ScCuS2 [R3m]; r2SCAN (remark: without LO-TO splitting); highest Γ-point phonon frequency 388 cm^-1
MoNb2N3 [Cm]; PET-OMAD-S (machine-learned potential) (remark: without LO-TO splitting); highest Γ-point phonon frequency 555 cm^-1
InGaNAs [R3m], -1% biaxial strain parallel to (0001); MACE-MPA-0 (machine-learned potential) (remark: without LO-TO splitting); highest Γ-point phonon frequency 465 cm^-1
perovskite Ti3AlC, +1.5% uniaxial deformation along [110]; PBEsol (remark: without LO-TO splitting); highest Γ-point phonon frequency 713 cm^-1
BaPt3Si2 [P6/mmm]; PET-OMat-S (machine-learned potential) (remark: without LO-TO splitting); highest Γ-point phonon frequency 307 cm^-1
Ru2Si3 [I4/mmm]; PBEsol (remark: without LO-TO splitting); highest Γ-point phonon frequency 384 cm^-1
ZrAuAl [F-43m]; PBEsol (remark: without LO-TO splitting); highest Γ-point phonon frequency 257 cm^-1
RuRhInSn [F-43m]; PET-OMat-S (machine-learned potential) (remark: without LO-TO splitting); highest Γ-point phonon frequency 167 cm^-1
InAl2NAs2 [Imm2], -0.75% biaxial strain parallel to (100); HSE06 (remark: without LO-TO splitting); highest Γ-point phonon frequency 737 cm^-1
AlPbO3 [P-31m]; MACE-MPA-0 (machine-learned potential) (remark: without LO-TO splitting); highest Γ-point phonon frequency 557 cm^-1
VPbO2 [R-3m], +2% uniaxial strain along [11-20]; r2SCAN (remark: doubtful: the cells may be in different spin or electronic states, so their differences needn't come from the stated change; without LO-TO splitting); highest Γ-point phonon frequency 515 cm^-1
Mn2Fe2Ni [I4mm], +1% uniaxial strain along [001], other dimensions held; MEAM (force field) (remark: without LO-TO splitting); highest Γ-point phonon frequency 245 cm^-1
SrSn3Te3Se [Amm2]; r2SCAN (remark: without LO-TO splitting); highest Γ-point phonon frequency 142 cm^-1
WMoC [P-3m1]; PBEsol (remark: without LO-TO splitting); highest Γ-point phonon frequency 639 cm^-1
ScNb5 [Cmmm]; PET-MAD-S 1.6 (machine-learned potential) (remark: without LO-TO splitting); highest Γ-point phonon frequency 224 cm^-1
BaNb2O6 [Pbam]; PET-OMat-S+D3(BJ) (machine-learned potential) (remark: without LO-TO splitting); highest Γ-point phonon frequency 821 cm^-1
Lu2CCl2 [R-3m], 4.5 GPa; rVV10 (remark: without LO-TO splitting); highest Γ-point phonon frequency 551 cm^-1
TiAl7 [P2/m]; EAM (force field) (remark: without LO-TO splitting); highest Γ-point phonon frequency 301 cm^-1
Zn3SnS2Se2 [Cmmm]; r2SCAN (remark: without LO-TO splitting); highest Γ-point phonon frequency 248 cm^-1
CaNa2SiSTe3 [Cm]; r2SCAN (remark: without LO-TO splitting); highest Γ-point phonon frequency 498 cm^-1
Pb3ZnSTe3 [R3m], lattice fixed to that of Hg3ZnSTe3; PET-OMAD-S (machine-learned potential) (remark: without LO-TO splitting); highest Γ-point phonon frequency 333 cm^-1
CoNiCuAl2 [P3m1], +3% shear strain between [0001] and [1-100]; EAM (force field) (remark: without LO-TO splitting); highest Γ-point phonon frequency 333 cm^-1
In5N4P [R3m], 10 GPa; r2SCAN (remark: without LO-TO splitting); highest Γ-point phonon frequency 619 cm^-1
Ba3Hf2O7 [I4/mmm]; r2SCAN+D3(BJ)-ATM (remark: without LO-TO splitting); highest Γ-point phonon frequency 680 cm^-1
ZrSnO4 [I-4m2], (001) in-plane biaxial strain of +2.4%, no out-of-plane cell relaxation; r2SCAN (remark: without LO-TO splitting); highest Γ-point phonon frequency 636 cm^-1
TiW2O8 [P-3m1]; rVV10 (remark: without LO-TO splitting); highest Γ-point phonon frequency 1011 cm^-1
CuZn2Ge [P6_3/mmc]; HSE06 (remark: without LO-TO splitting); highest Γ-point phonon frequency 202 cm^-1
ZrSiO4 [I41/amd], +4.5% biaxial strain in the (110) plane, other dimensions held; PBEsol (remark: without LO-TO splitting); highest Γ-point phonon frequency 871 cm^-1 [observed: unstrained ZrSiO4 (zircon, tetragonal, I41/amd): highest zone-centre phonon = 1008 cm⁻¹ (Raman spectroscopy)]
rutile IrO2, +2% [100] uniaxial strain, lateral dimensions fixed; HSE06 (remark: without LO-TO splitting); highest Γ-point phonon frequency 738 cm^-1 [observed: unstrained IrO2 (rutile, P42/mnm): highest zone-centre phonon = 752 cm⁻¹ (A1g, highest of Raman-active modes only, Raman scattering)]
GaAl2P2As [P3m1], 2 GPa; PBEsol (remark: without LO-TO splitting); highest Γ-point phonon frequency 444 cm^-1
La4S2TeSeH4 [C2/m]; r2SCAN (remark: without LO-TO splitting); highest Γ-point phonon frequency 1061 cm^-1
YZnSn2 [P4/nmm], -0.5% biaxial strain parallel to (001); r2SCAN (remark: without LO-TO splitting); highest Γ-point phonon frequency 184 cm^-1